Simulation summary

* chromium tantalum niobium germanide CrTa₄NbGe₆ (P2/m): r²SCAN bulk modulus 141 GPa
* BiSb5Te9 (P3m1): BEEF-vdW shear modulus (Hill average) 14.70 GPa, Young's modulus (Hill average) 36.06 GPa, elastic constant C11 60.52 GPa, elastic constant C12 14.77 GPa, elastic constant C13 12.72 GPa
* InGaAl₂BP₅ (Cm): HSE electron effective mass 0.35 m_e
* V-Cr compound VCr₇ (I4/mmm): GGA-PBEsol volume 11 Å³/atom
* C₃ClN (P2₁/m), at 4.5 GPa: rev-vdW-DF2 volume 14 Å³/atom
* mercury magnesium sulfide HgMgS₂ (R3m): r²SCAN formation energy -0.9 eV/atom
* silver titanium tungsten oxide Ag₂TiWO₆ (R3): HSE calculated band gap 3.6 eV
* NaAc2FeS6 (Fm-3m): GGA-PBEsol (remark: without LO-TO splitting) highest zone-center phonon 415 cm-1
* niobium boride Nb₃B₄ (Immm): OFR2 volume 10 Å³/atom [experiment: volume = 10.97 Å³/atom (diffraction)]
* VTe₂ (vanadium(IV) telluride) (R3m), at 0.5 GPa: rev-vdW-DF2 volume 25 Å³/atom [experiment: VTe2 (C2/m) at ambient pressure: volume = 24.47 Å³/atom (diffraction)]
* Ti-W-Ir compound TiWIr₆ (P6̄m2): WC density of states within about 0.2 eV of the Fermi level 0.398 states/eV per atom
* Sr3Zn6Al3PbGe2 (Fmm2): r²SCAN density of states within about 0.4 eV of the Fermi level 0.256 states/eV per atom